Simulation summary

[HSE06] tetragonal diiron phosphide (space group I4/mcm): theoretical band gap Eg = 0.0 eV [experimental value: Fe2P (P-62m): band gap 0 eV (metallic, no gap)]
[r2SCAN+SOC] NaMoCl6 (space group R-3): electronic DOS in a window of about ±0.2 eV centered on the Fermi energy = 0.581 states/eV per atom, largest local magnetic moment (spin contribution) = 0.941 Bohr magnetons, maximum absolute site-resolved orbital moment m_orb = 0.189 Bohr magnetons
[r2SCAN] rhombohedral CdSc2O (space group R3m), constrained to the MgSc2O lattice: resistivity–mean free path product in the basal plane = 13.37 10⁻¹⁶ Ω m², c-axis resistivity–mean free path product = 43.65 10⁻¹⁶ Ω m²
[SCAN+rVV10] orthorhombic YPdAl2 (space group Cmcm) (remark: doubtful: it includes the strain energy of another functional's geometry): ΔHf = -0.9 eV atom⁻¹
[MS2] trigonal GeSi5C5Sn (space group P3m1), under 5 GPa pressure: electronic DOS in a window of about ±0.4 eV centered on the Fermi energy = 0.104 states/eV per atom
[LDA] tetragonal Cu2InAlS4 (space group I-42m): hole effective mass mh* harmonically averaged over directions = 0.318 mₑ
[GW (G0W0@r2SCAN)] rhombohedral NaScS2 (space group R-3m), constrained to the NaAlS2 lattice: theoretical smallest valence-to-conduction band gap at the same k-point = 4.089 eV
[r2SCAN+rVV10] cubic MnRuNiAl (space group F-43m), +2.25% strain applied along the [001] axis: electronic DOS in a window of about ±0.2 eV centered on the Fermi energy = 0.406 states/eV per atom, mean Fermi velocity ⟨vF⟩ = 1.915 10⁵ m/s, spin polarization ratio near the Fermi energy = 77.47 %, largest local magnetic moment (spin contribution) = 3.478 Bohr magnetons, strain energy Es = 3.746 meV/atom, uniaxial stress σ (positive in tension) = 4.096 GPa